Computed values

Calculations on rock-salt CaTe with r2SCANh yield a theoretical band gap of 2.48 eV. Measurements on CaTe (Fm-3m) find an optical gap of 4.1 eV.
With an optimally tuned hybrid with spin-orbit coupling, we obtain for β-Hg(IO$_3$)$_2$ a theoretical band gap of 4.75 eV.
With HSE06, we obtain for YInN$_2$ in P3m1 a theoretical band gap of 1.92 eV.
With r²SCAN, we obtain for NaScIrH$_6$ in F$\bar{4}$3m a theoretical band gap of 0.00 eV.
Calculations on PrZn$_3$P$_3$ in P6$_3$/mmc with HSE06 (remark: 4f levels left out) yield a theoretical band gap of 0.46 eV.
With HSE06, we obtain for ordered Sr$_{0.5}$Ca$_{0.5}$O in P4/mmm a theoretical band gap of 4.94 eV.
Calculations on AcVO$_4$ in P2$_1$/c with HSE06 yield a theoretical band gap of 5.37 eV.
With HSE06, we obtain for TlLaS$_2$ in R$\bar{3}$m a theoretical band gap of 2.59 eV.